Formula	Symmetry	Case	Method	Remark	Calculated energy band gap [eV]	observed
orthorhombic HgZn3S2Se2	Pmm2	-	PBEsol	-	0.63	-
cubic MgLa3Fe	Pm-3m	-	WC	-	0.00	-
PbZnTe2	R3m	+1% biaxial strain in the (0001) plane	SG4	-	0.62	-
monoclinic BaCaGeS4	P2_1/m	-3% strain along [100], no Poisson relaxation	GW (G₀W₀@r2SCAN)	-	4.24	-
rhombohedral Y3ScO6	R-3	(10-10) in-plane biaxial strain of +1.5%	HSE06	-	6.05	-
CdCl2-type CoCl2	R-3m	-	rev-vdW-DF2	doubtful: the gap is so narrow that the bands may be crossed or inverted	0.11	optical gap = 3.35 eV (single crystal, charge-transfer absorption edge)
tetragonal Sr2HgGe	P4/mmm	P4/mmm atomic arrangement with 33% mixed pairs	PBEsol+D3	-	0.00	-
triclinic TlC4O2F2	P-1	-	B3PW91	-	4.34	-
CeCu2Sn2	I4/mmm	-	HSE06	-	0.00	-
Al3SbO7	R3m	-	PBEsol	-	1.83	-
Ce2PtRh5B2	I4/mmm	-	r2SCAN	-	0.00	-
Pb4Bi4Se5Te5	Pm	+2.4% biaxial strain in the (001) plane	HSE06@PBE	-	0.87	-
orthorhombic Ni5In2	Cccm	-	HSE06	-	0.00	-
tetragonal Hg2ZnSTe2	I-4m2	-	HSE12	-	0.91	-
ZrSn2SSe5	P3m1	-	GW (G₀W₀@PBE)	-	1.23	-
tetragonal CrOF2	P4/mmm	-	MS0	not the ground state	0.00	-